Yb (space group Fm-3m); PBEsol; volume: 32.6 Å³/atom; vs observed: Yb (P63/mmc): volume = 41.63 Å³/atom (diffraction)
Ag2Mo2O7 (space group P-1); RPBE (remark: it relaxed far from the starting structure); volume: 25.0 Å³/atom; vs observed: volume = 13.36 Å³/atom (diffraction)
pyrochlore Nd$_{2}$Zr$_{2}$O$_{7}$; r²SCAN+rVV10; formation energy: -3.80 eV/atom; vs observed: formation enthalpy = -4122 kJ/mol, or -3.8835 eV/atom (298 K)
chalcopyrite CuGaS2 (space group I-42d); vdW-DF-cx; formation energy: -0.61 eV/atom
rock-salt TiN; r²SCAN+D4; elastic constant C33: 637 GPa; elastic constant C44: 183 GPa; elastic constant C66: 183 GPa; vs observed: C44 = 163 GPa (cubic)
rutile MgF$_{2}$ (space group P4$_{2}$/mnm), structure from r2SCAN relaxation; GLLB-SC; calculated least direct gap: 12.72 eV; vs observed: optical gap = 11.8 eV (single crystal, approximate one-photon absorption edge)
1T-CrTe$_{2}$ (space group P-3m1); optB86b-vdW; longitudinal speed of sound: 3.16 km/s; transverse speed of sound: 1.71 km/s; Debye temperature: 190 K
F4 Sn1 (space group I4/mmm); PBE+D3; formation energy: -2.38 eV/atom; vs observed: formation enthalpy = -1188 kJ/mol, or -2.463 eV/atom (298.15 K)
alpha-Bi2O3 (space group P21/c); r²SCAN+rVV10; cohesive energy: 4.07 eV per atom; vs observed: cohesive energy = 1735.6 kJ/mol (298.15 K, enthalpy of atomisation at 298 K)
Hf1 O3 Sr1 (space group Pnma); B3LYP; formation energy: -3.65 eV/atom; vs observed: formation enthalpy = -3.697 eV/atom (298 K, Kubaschewski's thermochemical tables)
α-ZrSi; SCAN; volume: 17.6 Å³/atom; vs observed: volume = 17.41 Å³/atom (diffraction)
alpha-NaVO3 (space group C2/c); LAK; volume: 13.7 Å³/atom; vs observed: NaVO3 (Cc): volume = 13.74 Å³/atom (diffraction)
thiospinel CuV$_{2}$S$_{4}$; vdW-DF3-opt2; longitudinal speed of sound: 5.84 km/s; transverse speed of sound: 2.84 km/s; Debye temperature: 372 K
Fe2P-type Pd$_{2}$Ge; OFR2; net magnetic moment: 0.00 μB/atom
chalcopyrite ZnGeAs$_{2}$; HSE06+D3; lattice constant a: 5.621 Å; lattice constant c: 11.054 Å; vs observed: a = 5.672, c = 11.153 Å (chalcopyrite, 298 K)
SrGa2S4 (space group Fddd); r2SCAN; cohesive energy: 4.12 eV per atom
Al2 Be1 O4 (space group Pnma); r²SCAN+D3; volume: 8.1 Å³/atom; vs observed: volume = 8.16 Å³/atom (diffraction)
cubic ZnSe; PET-OMATPES (a learned potential that was trained on r²SCAN), at its own relaxed structure and not DFT's; formation energy: -0.86 eV/atom; vs observed: formation enthalpy = -163 kJ/mol (298 K)
rock-salt SmTe, 4f electrons not frozen in the core; revPBE; elastic constant C33: 84.3 GPa; elastic constant C44: 14.9 GPa; elastic constant C66: 14.9 GPa
Ruddlesden–Popper Sr$_{3}$Ti$_{2}$O$_{7}$; SCAN; formation energy: -3.42 eV/atom
Cu2 Mg1 (space group Fd-3m); revTPSS; formation energy: -0.10 eV/atom; vs observed: formation enthalpy = -33.55 kJ/mol (calorimetry)
frankdicksonite (BaF$_{2}$), at the r2SCAN+rVV10 geometry; r2SCAN (remark: of the electrons alone, at long wavelengths); refractive index: 1.51; birefringence: 0.000; vs observed: refractive index = 1.48
LiGdF4 (space group I41/a), on the r2SCAN structure; r²SCAN with independent particles and HSE06's gap, at 589 nm; refractive index: 1.48; birefringence: 0.0138
hcp Ru (space group P6$_{3}$/mmc); r²SCAN+D4; lattice constant a: 2.699 Å; lattice constant c: 4.255 Å; vs observed: a = 2.704, c = 4.282 Å (hcp, 298 K)
F4 Li1 Y1 (space group I4$_{1}$/a); optB86b-vdW; formation energy: -3.92 eV/atom
Rh2 Sm1 (space group Fd-3m); revPBE+D3; lattice constant a: 7.495 Å; vs observed: a = 7.54 Å (diffraction)
Co1 Sn1 Ti1 (space group F-43m); r2SCAN; lattice constant a: 5.934 Å; vs observed: a = 6.009 Å (diffraction)
Rh1 Sb3 (space group Im-3); PBEsol; volume: 24.7 Å³/atom; vs observed: volume = 24.59 Å³/atom (diffraction)
rock-salt NaCl (space group Fm-3m); optB86b-vdW; formation energy: -2.01 eV/atom; vs observed: formation enthalpy = -411.2 kJ/mol (298 K, Kubaschewski thermochemical tables)
Au2 Y1 (space group I4/mmm); rev-vdW-DF2; lattice constant a: 3.719 Å; lattice constant c: 9.007 Å; vs observed: a = 3.691, c = 8.959 Å (MoSi2 type)
B6 La1 (space group Pm-3m); BEEF-vdW; bulk modulus: 173 GPa; vs observed: bulk modulus = 164 GPa (CaB6 type)
β-Ga2Se3 (space group Cc), on the r2SCAN structure; r²SCAN with independent particles and HSE06's gap, where absorption reaches 1 per μm; calculated optical gap: 2.26 eV; vs observed: band gap = 2.04 eV (β, 77 K, indirect, electroabsorption)